DFT results

compound	symmetry	functional	result	expt.
C4H11NO3S	No. 14	r2SCAN+rVV10	cell volume per atom 8.3 Å^3/atom	volume = 8.63 Å³/atom (180 K, diffraction)
BaNiUSe3	Cmcm	r2SCAN+rVV10	N_v at 300 K 5.7e+19 cm^-3; splitting between the top valence band and the next same-spin band 0.05 eV; splitting between the highest spin-up and highest spin-down valence states 0.33 eV	-
teschemacherite (NH4HCO3)	-	r2SCAN+rVV10	electron effective mass along c 0.58 m0; electron effective mass along [010] 0.60 m0; electron effective mass along a 0.86 m0	-
Ni2ZrSn	Fm-3m	r²SCAN	DOS(E_F) 0.51 per eV per atom	-